{"formula": "simple cubic elemental bismuth", "xc": "PBE", "volume [Å³ per atom]": 35, "measured": "Bi (R-3m): volume = 34.99 Å³/atom (4 K, diffraction)"}
{"formula": "ordered Ta0.5Nb0.5N", "sg": "Pmmn, orthorhombic", "case": "P = 10 GPa", "xc": "r²SCAN+rVV10", "volume [Å³ per atom]": 10}